Computed values

BaTi2HfO6 [P4/mmm]
functional: PET-OMat-S (machine-learned potential)
volume: 12.2 Å³/atom

aluminium, under 4 GPa
functional: DFT (r2SCAN)
volume: 15.3 Å³/atom
expt.: Al (Fm-3m) at ambient pressure: volume = 16.60 Å³/atom (diffraction)

ordered Hf0.5Zr0.5O2 [I-4m2]
functional: r²SCAN+D3(BJ)-ATM
volume: 14.1 Å³/atom

CoNi3Si8 [Pmmm], under 15 GPa
functional: DFT-PBEsol
volume: 11.9 Å³/atom

ordered Mg0.75Zn0.25O [P4/mmm], under 20 GPa
functional: PET-OMat-S (machine-learned potential)
volume: 8.8 Å³/atom

2H-copper indium oxide [P63/mmc], +1% [0001] uniaxial strain
functional: PET-OMAD-S (machine-learned potential)
volume: 13.7 Å³/atom
expt.: unstrained CuInO2 (R-3m): volume = 13.60 Å³/atom (diffraction)

Ru8RhNi7As8 [Fm-3m]
functional: DFT-PBE
volume: 15.2 Å³/atom

YAl2N3 [P-3m1]
functional: DFT-PBE
volume: 10.5 Å³/atom

HfTiN [Cmmm], -1.2% [010] uniaxial strain
functional: DFT-PBEsol
volume: 13.4 Å³/atom

orthorhombic Ag3Sn, -1.6% [001] uniaxial strain
functional: DFT-PBE
volume: 19.4 Å³/atom
expt.: unstrained Ag3Sn (Pmmn): volume = 18.49 Å³/atom (diffraction)

ordered Mg0.5Cd0.25Zn0.25O [P3m1], +1% (11-20) biaxial strain
functional: PET-OMat-S (machine-learned potential)
volume: 13.5 Å³/atom

ordered In0.5Ga0.5YN2 [P-42m], -1.5% (100) biaxial strain
functional: DFT-PBE
volume: 15.9 Å³/atom

ScCo6Sn4Ge2 [P6/mmm]
functional: DFT-PBE
volume: 15.1 Å³/atom

PbSn4SeTe4 [I4/mmm], +1% (001) biaxial strain
functional: DFT-PBEsol
volume: 31.1 Å³/atom

V12AlSn3 [Pmmm], under 5 GPa
functional: DFT (r2SCAN)
volume: 14.3 Å³/atom

LaSb5O12 [R-3m], +1.2% (0001) biaxial strain
functional: CHGNet 0.3.0+D3(BJ) (machine-learned potential)
volume: 14.2 Å³/atom
expt.: unstrained LaSb5O12 (R-3m): volume = 13.96 Å³/atom (293 K, diffraction)